Simulation summary

r2SCAN+U gives MgFeO(BO₃) warwickite a modulus of rigidity (G) of 76 GPa and a Young's modulus of 196 GPa.

r2SCAN+rVV10 gives CdInAsS [R3m, #160] a bulk modulus K of 61 GPa.

PBEsol predicts that manganese diboride [P6/mmm, #191] has a bulk modulus K of 260 GPa. Measurements on MnB2 (P6/mmm) find a bulk modulus of 169.9 GPa (powder, X-ray diffraction in a diamond anvil cell).

r2SCAN+rVV10 gives Pb3SnTe4 [P4/mmm] a modulus of rigidity (G) of 28 GPa and a Young's modulus of 70 GPa.

r²SCAN predicts that TiV₂C₂ [Immm, #71] has a modulus of rigidity (G) of 149 GPa and a Young's modulus of 363 GPa.

HSE06 gives PS2 [P21] a calculated minimum direct band gap of 2.37 eV.

r²SCAN predicts that a (213̄4)-oriented Sc₃GaO₆ surface [R3̄, #148] has a valence band maximum below the vacuum level of 5.66 eV.

HSE06 predicts that AlAsO3 [Pnma] has a formation enthalpy of -1.91 eV/atom.